Calculated properties

* RuTiO3 (space group R3c): PET-OMat-S (machine-learned potential) (remark: doubtful: it relaxed to a cell whose proportions differ from the given one's by over 8%) C11 170.8 GPa, C12 260.2 GPa, C13 218.9 GPa, C33 309.8 GPa, C44 112.9 GPa
* layered lithium niobite, (0001) in-plane biaxial strain of +1%: GW (G0W0 from PBEsol) calculated smallest valence-to-conduction band gap at the same k-point 2.352 eV
* fcc cobalt: WC C12 194.9 GPa, largest single-site spin moment (m_max) 1.615 μB; vs lab value: C12 160 GPa (298 K); Co (cubic close-packed (fcc), nanocrystalline, Fm-3m): ordered moment 1.8 μB (film, 21.6 nm, for Co, 300 K, SQUID magnetometry)
* ThSbTe (space group P4/nmm), (100) in-plane biaxial strain of +2%: DFT (LDA) atomic volume 29 Å³ per atom
* Ga5AlSb6 (space group P3m1): DFT-PBEsol (remark: without LO-TO splitting) top zone-centre optical mode 320 cm-1
* NbTaC (space group P3m1), ε_[0001] = -1.5%, uniaxial: DFT-PBE mean density of states in a window of roughly ±0.4 eV centred on E_F 0.389 states/eV per atom, strain energy 4.191 meV/atom, σ (uniaxial, tension positive) -6.189 GPa
* Ge2SbNbO6 (space group Amm2): DFT-PBEsol ρ_calc 5.034 g cm⁻³, mean nearest-neighbor separation 1.944 Å, unit-cell edge length a 6.266 Å, b-axis length 3.684 Å, lattice parameter c 13.03 Å, average distance from the Ge site to its 5 nearest neighbors 2.282 Å
* TaTi2HfSi4 (space group Pmmm): PET-OMAD-S (machine-learned potential) G_Hill 34.33 GPa, Young's modulus (Voigt–Reuss–Hill average) 95.28 GPa, Hill-averaged Poisson ratio 0.388, polycrystalline longitudinal elastic wave velocity v_l 4.929 km/s, transverse sound velocity v_t of the polycrystalline aggregate 2.111 km/s, elastic-constant Debye temperature T_D 286.1 K
* MnPt2Se3 (space group P-3m1): DFT-PBEsol net magnetic moment μ 0.8 μB/atom
* In2AuAg5 (space group C222), ε_[010] = +1.6%, uniaxial: DFT (LDA) (remark: doubtful: the k-mesh, or the interpolation on it, may be too coarse) mean density of states in a window of roughly ±0.2 eV centred on E_F 0.283 states/eV per atom
* Li2TiTeO6 (space group R3): DFT (LDA) (remark: doubtful: it includes the strain energy of another functional's geometry) enthalpy of formation -2.3 eV per atom
* Ir3LaGe2 (space group P6/mmm): PET-MAD-S 1.6 (machine-learned potential) atomic volume 18 Å³ per atom
* B2 IrAl (space group Pm-3m): CHGNet 0.3.0 (machine-learned potential) bulk modulus B 224 GPa
* simple cubic bismuth: RPBE mean density of states in a window of roughly ±0.2 eV centred on E_F 0.606 states/eV per atom
* AgFe (space group P4/mmm), cell parameters taken from FePt: DFT-PBE bulk modulus B 171 GPa
* Al3GaN4 (space group Cm), 46% unlike-species pairs, Cm ordering: PET-MAD-S 1.6 (machine-learned potential) enthalpy of formation -1.4 eV per atom
* Cs2Se (cesium selenide) (space group P21/c): GW (G0W0 from PBE) calculated VBM–CBM gap 3.0 eV
* PtSe2 (platinum diselenide), two-dimensional structure: PET-MAD-S 1.6 (machine-learned potential) average in-plane Young's modulus of the sheet 64.12 N/m
* Al2Ni3P (space group R-3m): PET-OMat-S (machine-learned potential) C44 43.60 GPa
* Ge5Si11 (space group Pm), (010) in-plane biaxial strain of -1%: r2SCAN0 calculated VBM–CBM gap 1.5 eV
* GaTlSeTe (space group P42/mcm): DFT-PBEsol atomic volume 27 Å³ per atom
* Zr3LiSe6 (space group P-3m1): DFT-PBE calculated VBM–CBM gap 0.0 eV
* VAlCd4O8 (space group P2/m): DFT-PBE electron effective mass 0.56 m_e
* Hg2SSe (space group P3m1), +2% strain along [0001], no Poisson relaxation: vdW-DF strain energy 2.688 meV/atom, σ (uniaxial, tension positive) 1.434 GPa
* ScGe2SbTe5 (space group P3m1), (10-10) in-plane biaxial strain of +1%: rev-vdW-DF2 hole effective mass m_h* harmonically averaged over directions 0.162 m_e, strain energy 1.343 meV/atom, half-trace of the in-plane stress tensor (compression negative) 0.757 GPa
* D022 TaAl3 (space group I4/mmm): DFT-PBEsol ρ_calc 6.971 g cm⁻³, mean nearest-neighbor separation 2.709 Å, unit-cell edge length a 3.831 Å, lattice parameter c 8.501 Å, average distance from the Ta site to its 12 nearest neighbors 2.810 Å; vs lab value: density 7.02 g/cm³ (298 K), a = 5.433 Å (D0_22, enlarged cell, a is sqrt2 times conventional)
* NbTaN2 (space group Amm2): DFT-PBE mean density of states in a window of roughly ±0.4 eV centred on E_F 0.188 states/eV per atom
* tetragonal PTO (space group P4mm): MACE-MPA-0 (machine-learned potential) bulk modulus B 74 GPa; vs lab value: bulk modulus 88 GPa (tetragonal perovskite, single crystal, Brillouin light scattering)
* NbTaNa2O6 (space group Amm2): revPBE (remark: doubtful) hole effective mass m_h* harmonically averaged over directions 4.913 m_e
* AuO2 (gold dioxide) (space group Cmcm): PBE+D3(BJ) mean density of states in a window of roughly ±0.2 eV centred on E_F 0.773 states/eV per atom
* Pb2LiO6I (space group Fm-3m): DFT-PBE electron effective mass 0.88 m_e
* 19H-silicon carbide (space group P3m1): GFN1-xTB (tight binding) calculated VBM–CBM gap 2.3 eV; vs lab value: SiC (6H): band gap 3.0 eV (approximate value)